Computed values

r2SCAN+rVV10 run on Y3Pd7Au2 [Cmmm, No. 65] finished: G-modulus = 66 GPa, E = 172 GPa
r²SCAN run on NbC6 [R-3m, No. 166] finished: G-modulus = 100 GPa, E = 270 GPa
r²SCAN run on Cu3H2 [R-3c, No. 167] finished: G-modulus = 44 GPa, E = 120 GPa
r²SCAN run on SiB2O5 [P3121] finished: G-modulus = 36 GPa, E = 80 GPa
r2SCAN+rVV10 run on Mg4(NO3)(OH)5F2 [P1] finished: G-modulus = 15 GPa, E = 39 GPa
r²SCAN run on Nb6AuIn [Pm-3, No. 200] finished: G-modulus = 48 GPa, E = 131 GPa
r²SCAN run on SnGe4Si2 [P-1, No. 2] finished: G-modulus = 53 GPa, E = 127 GPa
PBEsol run on Ga3Ge2As2 [Cm] finished: G-modulus = 32 GPa, E = 81 GPa
r2SCAN+D4 run on 1T-GeTe2 [P-3m1] finished: G-modulus = 9 GPa, E = 24 GPa
r2SCAN+rVV10 run on In6AsP5 [P31m, No. 157] finished: G-modulus = 32 GPa, E = 84 GPa
r2SCAN+U run on LaCu7O12 [Im-3, No. 204] finished: G-modulus = 96 GPa, E = 249 GPa
r²SCAN run on LiMgAlF6 [P312, No. 149] finished: G-modulus = 60 GPa, E = 149 GPa
r²SCAN run on ZrI2 [Pmn21] finished: G-modulus = 11 GPa, E = 27 GPa
r²SCAN run on AgCd2AlS4 [I-42m] finished: G-modulus = 19 GPa, E = 52 GPa
PBEsol run on AlTi4N3 MAX phase finished: G-modulus = 161 GPa, E = 386 GPa; vs experiment: shear modulus = 127 GPa (polycrystal, 295 K, ultrasonic pulse-echo), Young's modulus = 310 GPa
PBEsol run on MgGe [P4/mmm, No. 123] finished: G-modulus = 18 GPa, E = 48 GPa